HSE06 hybrid DFT gives Cd4Zn4Se7Te in P3m1 a computed largest energy gap near the Fermi level of 0.709 eV and a computed energy gap between occupied and unoccupied states of 0.709 eV.
GW (G0W0@r2SCAN) gives a neutral vacant B site in dolomite-type CaB2SnO6 (simulation box of 40 atoms) a computed largest energy gap near the Fermi level of 2.744 eV and a computed energy gap between occupied and unoccupied states of 2.659 eV.
HSE06 hybrid DFT predicts that tetragonal SrTe2 in I4/mcm has a computed largest energy gap near the Fermi level of 0.973 eV and a computed energy gap between occupied and unoccupied states of 0.973 eV.
In experiments on ZrS3 (P21/m), the band gap is 2.0 eV (roughly, at an unstated temperature). rVV10 predicts that monoclinic zirconium trisulphide (ZrS3) in P2_1/m has a computed largest energy gap near the Fermi level of 1.160 eV and a computed energy gap between occupied and unoccupied states of 1.160 eV.
HSE06 hybrid DFT predicts that a neutral Al vacancy (site 3 of 4) in InGa2Al5N8 in Pmm2 (32-atom cell) has a computed largest energy gap near the Fermi level of 2.739 eV, a computed energy gap between occupied and unoccupied states of 0.000 eV, a total magnetization of the cell of 3 Bohr magnetons and a largest atomic spin magnetic moment of 0.421 Bohr magnetons.
HSE06 hybrid DFT predicts that a neutral vacant Pb site (site 1 of 3) in orthorhombic ordered PbS0.8Te0.2 in Immm (simulation box of 30 atoms) has a computed largest energy gap near the Fermi level of 1.188 eV and a computed energy gap between occupied and unoccupied states of 0.000 eV.
As measured, undoped CuGaS2 (chalcopyrite, I-42d) has a band gap of 2.4 eV. DD-PBE0 gives Ga-site Ti in chalcopyrite copper thiogallate (10% Ti doping) a computed largest energy gap near the Fermi level of 1.676 eV, a computed energy gap between occupied and unoccupied states of 1.676 eV, a total magnetization of the cell of 1 Bohr magnetons and a largest atomic spin magnetic moment of 0.804 Bohr magnetons.
HSE06 hybrid DFT predicts that Mg-site Li in monoclinic anhydrous magnesium oxalate (MgC2O4) in P2_1/c (1 of 4 replaced) has a computed largest energy gap near the Fermi level of 2.788 eV, a computed energy gap between occupied and unoccupied states of 2.050 eV, a total magnetization of the cell of 1 Bohr magnetons and a largest atomic spin magnetic moment of 0.123 Bohr magnetons.
DD-r2SCANH predicts that double perovskite MgLa2GeO6 has a computed largest energy gap near the Fermi level of 7.063 eV and a computed energy gap between occupied and unoccupied states of 7.063 eV.
r2SCAN+rVV10 predicts that a neutral Se antisite on the Mo site in hexagonal W2MoSe2Te4 in P-6m2 (simulation box of 36 atoms) has a computed largest energy gap near the Fermi level of 0.306 eV and a computed energy gap between occupied and unoccupied states of 0.047 eV.
SCAN gives As-site Sb (site 3 of 4) in monoclinic In2Ga2Al3As7 in Cm (1 of 14 replaced) a computed largest energy gap near the Fermi level of 0.728 eV and a computed energy gap between occupied and unoccupied states of 0.728 eV.
DD-r2SCANH predicts that B-site Fe in chalcopyrite CuBSe2 in I-42d (1 of 10 replaced) has a computed largest energy gap near the Fermi level of 0.992 eV, a computed energy gap between occupied and unoccupied states of 0.915 eV, a total magnetization of the cell of 5 Bohr magnetons and a largest atomic spin magnetic moment of 3.682 Bohr magnetons.